Calculated properties

PBEsol predicts that Cu2CoSnS4 (I-42m) has a volume of 18.6 Å3/atom. As measured, Cu2CoSnS4 (I-42m) has a volume of 19.63 Å³/atom (diffraction).
PBE gives hexagonal phosphoric anhydride (R3c) (remark: it relaxed far from the starting structure) a volume of 19.5 Å3/atom. Experiment gives it a volume of 14.48 Å³/atom (diffraction).
optB88-vdW gives D024 TiNi3 a volume of 11.7 Å3/atom. In the lab, it shows a volume of 11.67 Å³/atom (diffraction).
r²SCAN+rVV10 predicts that YbCd6 (I23) has a volume of 22.1 Å3/atom. As measured, YbCd6 (I23) has a volume of 22.76 Å³/atom (diffraction).